Simulation summary

r2SCAN gives As incorporated on the Ge sublattice (AsGe) in GeSi (Pnnm, orthorhombic) (1 in 16) a lattice constant a of 5.543 Å, a lattice constant b of 7.838 Å, a lattice constant c of 3.917 Å, a mean distance from the doped site to its 4 nearest neighbours of 2.451 Å and a change in volume per atom of -0.191 %.
HSE06 predicts that ScGaO₃ (scandium gallium oxide) (C2/c, monoclinic) has a lattice constant a of 9.750 Å, a lattice constant b of 9.098 Å and a lattice constant c of 5.386 Å.
HSE06 gives Co substituting for Fe in NaFeO2 (Pc) (1 in 8) a lattice constant a of 5.709 Å, a lattice constant b of 7.062 Å, a lattice constant c of 5.402 Å, a mean distance from the doped site to its 4 nearest neighbours of 1.852 Å and a change in volume per atom of -0.178 %.
HSE06 predicts that Nb substituting for Al (site 3 of 3) in Al4CO4 (Cmc21) (4.17% Nb) has a lattice constant a of 5.781 Å, a lattice constant b of 8.546 Å, a lattice constant c of 9.156 Å, a mean distance from the doped site to its 4 nearest neighbours of 2.055 Å and a change in volume per atom of 1.419 %.
r2SCAN gives Ba₂Ti₂O₅ (barium titanium oxide) (P4/mmm, tetragonal) a lattice constant a of 3.971 Å and a lattice constant c of 8.176 Å.
Experimentally, BaCu2O2 (I41/amd) has a = 5.722, c = 10.064 Å (diffraction). r2SCAN predicts that BaCu₂O₂ (barium copper oxide) (I4₁/amd, tetragonal) has a lattice constant a of 5.725 Å and a lattice constant c of 10.06 Å.
HSE06 predicts that Sn incorporated on the Si sublattice (SnSi) (site 2 of 2) in kyanite (Al₂O₅Si) (P1̄, triclinic) (1 in 4) has a lattice constant a of 5.616 Å, a lattice constant b of 7.234 Å, a lattice constant c of 7.989 Å, a mean distance from the doped site to its 4 nearest neighbours of 1.907 Å and a change in volume per atom of 4.044 %.
PBEsol gives Cl incorporated on the Te sublattice (ClTe) (site 1 of 6) in Mg₂HgZn₃Te₆ (magnesium mercury zinc telluride) (P3m1, trigonal) (1 in 18) a lattice constant a of 4.470 Å, a lattice constant c of 21.54 Å, a mean distance from the doped site to its 4 nearest neighbours of 2.922 Å and a change in volume per atom of 1.007 %.
r2SCAN gives CdTa₂O₆ (cadmium metatantalate) (C2/m, monoclinic) a lattice constant a of 9.997 Å, a lattice constant b of 3.799 Å, a lattice constant c of 7.075 Å, a density of 7.833 g/cm³, a mean distance to the nearest neighbour of 1.918 Å and a β of the conventional cell of 115.8 °.
r2SCAN predicts that the Fe-Rh-Cu-Ga compound FeRh₄CuGa₂ (P4/mmm, tetragonal) has a lattice constant a of 4.211 Å and a lattice constant c of 5.964 Å.
r2SCAN gives Mo incorporated on the Hf sublattice (MoHf) in Hf-Zr-Zn compound HfZr₄Zn₅ (P4/mmm, tetragonal) (1 in 4) a lattice constant a of 3.310 Å, a lattice constant c of 16.46 Å, a mean distance from the doped site to its 8 nearest neighbours of 2.770 Å and a change in volume per atom of -0.928 %.
r2SCAN gives Sr5Pd2Sn (Fmmm) a lattice constant a of 11.78 Å, a lattice constant b of 11.79 Å and a lattice constant c of 15.41 Å.
r2SCAN predicts that the Hf-Ti-Ga compound Hf₂TiGa₂ (P4/mbm, tetragonal) has a lattice constant a of 6.983 Å, a lattice constant c of 3.769 Å, a density of 9.834 g/cm³, a mean distance to the nearest neighbour of 2.630 Å and a shortest distance between two atoms of 2.482 Å.
As measured, Fe2O3 (R-3c) has a = 5.03, c = 13.76 Å (hematite, powder, natural mineral in iron ore, XRD Rietveld refinement) and a density of 5.26 g/cm³ (hematite, specific gravity). r2SCAN predicts that hematite (ferric oxide) has a lattice constant a of 5.097 Å, a lattice constant c of 13.77 Å, a density of 5.136 g/cm³, a mean distance to the nearest neighbour of 1.967 Å and a shortest distance between two atoms of 1.967 Å.
r2SCAN gives Pb incorporated on the Au sublattice (PbAu) in RbKAuP (rubidium potassium gold phosphide) (P2₁/m, monoclinic) (1 in 8) a lattice constant a of 6.270 Å, a lattice constant b of 6.151 Å, a lattice constant c of 6.502 Å, a mean distance from the doped site to its 2 nearest neighbours of 2.747 Å and a change in volume per atom of 1.232 %.
r2SCAN+rVV10 predicts that Ga incorporated on the Zr sublattice (GaZr) in ZrS₃ (zirconium trisulfide) (P2₁/m, monoclinic) (1 in 8) has a lattice constant a of 5.144 Å, a lattice constant b of 3.653 Å, a lattice constant c of 9.106 Å, a mean distance from the doped site to its 8 nearest neighbours of 2.754 Å and a change in volume per atom of 1.602 %.